Computed values

With PBE+D3(BJ), we obtain for PdNb₂S₆ (C2/m) a lattice constant a of 11.54 Å, a b of 3.233 Å, a cell parameter along the c axis of 9.798 Å, a crystallographic density D_x of 4.849 g cm⁻³, an average nearest-neighbor distance ⟨d_NN⟩ of 2.399 Å and a conventional unit-cell parameter β of 114.8 deg. In experiments on unstrained HfSe2 (octahedral coordination, P-3m1), a = 3.748, c = 6.159 Å. Calculations on hafnium(IV) selenide (HfSe₂) (P-3m1) (under -1% of biaxial strain in the (0001) plane) with PBE+D3(BJ) yield a lattice constant a of 3.678 Å and a cell parameter along the c axis of 6.157 Å. As measured, RuB2 (Pmmn) has a = 2.866 Å (powder XRD, on the paper's own axes). With DFT (PBEsol), we obtain for ruthenium diboride (RuB₂) (Pmmn) a lattice constant a of 2.852 Å, a b of 4.626 Å and a cell parameter along the c axis of 4.023 Å. With rev-vdW-DF2, we obtain for a Ta-on-W substitution (next to 3 Se and 3 Te) in W₂SeTe₃ (P3m1) (12.5% Ta) a lattice constant a of 3.501 Å, a cell parameter along the c axis of 13.71 Å, an average bond length at the dopant site (6 nearest neighbors) of 2.684 Å and a ΔV_atom/V_atom of 0.414 %. Calculations on an O-on-N substitution (site 2 of 5) in In₂Ga₃N₅ (R3m) (6.67% O) with DFT (PBEsol) yield a lattice constant a of 3.305 Å, a cell parameter along the c axis of 41.28 Å, an average bond length at the dopant site (4 nearest neighbors) of 2.119 Å and a ΔV_atom/V_atom of 0.290 %. Calculations on Ga₃Te₄ (I4₁/amd) with DFT (PBEsol) yield a lattice constant a of 8.222 Å and a cell parameter along the c axis of 11.66 Å. With DFT (PBEsol), we obtain for As₃SbSe₃Te₃ (P1) a lattice constant a of 3.956 Å, a b of 6.907 Å and a cell parameter along the c axis of 9.844 Å. Calculations on Te substituting for Br in a sheet of Sc2F3Br3 (1 in 12) with DFT (PBE) yield a lattice constant a of 6.225 Å, a thickness d from the bottommost to the topmost atom of 3.042 Å, an average bond length at the dopant site (3 nearest neighbors) of 3.034 Å and an areal strain based on area per atom of 0.179 %. Experiment gives CoFe (Pm-3m) a = 2.86 Å (wairauite) and a density of 8.23 g/cm³ (wairauite, calculated from X-ray cell). With DFT (PBE), we obtain for B2 CoFe a lattice constant a of 2.845 Å, a crystallographic density D_x of 8.273 g cm⁻³, an average nearest-neighbor distance ⟨d_NN⟩ of 2.464 Å and a shortest nearest-neighbor distance of 2.464 Å. When Ni2MgSn (Fm-3m) is measured, a = 6.109 Å (Cu2AlMn type (L21)). With DFT (PBE), we obtain for Ni₂MgSn (Fm-3m) a lattice constant a of 6.179 Å, a crystallographic density D_x of 7.330 g cm⁻³, an average nearest-neighbor distance ⟨d_NN⟩ of 2.676 Å and a mean bond length at the Mg site for 8-fold coordination of 2.676 Å. Calculations on a Br-on-Se substitution (site 1 of 2) in Zn₂SeTe (P2) (1 in 6) with DFT (PBEsol) yield a lattice constant a of 7.068 Å, a b of 4.121 Å, a cell parameter along the c axis of 9.528 Å, an average bond length at the dopant site (4 nearest neighbors) of 2.990 Å and a ΔV_atom/V_atom of 2.482 %. Calculations on a Sn-on-Al substitution in nickel monoaluminide (NiAl) (R-3m) (1 in 16) with DFT (PBEsol) yield a lattice constant a of 2.724 Å, a cell parameter along the c axis of 11.62 Å, an average bond length at the dopant site (12 nearest neighbors) of 2.671 Å and a ΔV_atom/V_atom of 1.948 %. Calculations on W substituting for Nb in TaNbC (P3m1) (1 in 9) with DFT (r2SCAN) yield a lattice constant a of 3.118 Å, a cell parameter along the c axis of 4.942 Å, an average bond length at the dopant site (3 nearest neighbors) of 2.156 Å and a ΔV_atom/V_atom of -0.751 %. Calculations on Ca2Cd2AlAs (P-6) with DFT (PBEsol) yield a lattice constant a of 7.440 Å and a cell parameter along the c axis of 8.677 Å. Calculations on SnCuO₂ (P4mm) with PBE+D3(BJ) yield a lattice constant a of 3.848 Å, a cell parameter along the c axis of 4.129 Å, a crystallographic density D_x of 5.819 g cm⁻³, an average nearest-neighbor distance ⟨d_NN⟩ of 2.032 Å and a mean interlayer distance of 4.129 Å. With DFT (PBEsol), we obtain for a Cu-on-Co substitution (next to 3 Co, 4 Fe and 5 Ni) in Fe₃Co₄Ni₅ (Pm) (1 in 8) a lattice constant a of 4.913 Å, a b of 3.521 Å, a cell parameter along the c axis of 7.746 Å, an average bond length at the dopant site (12 nearest neighbors) of 2.478 Å and a ΔV_atom/V_atom of 0.410 %.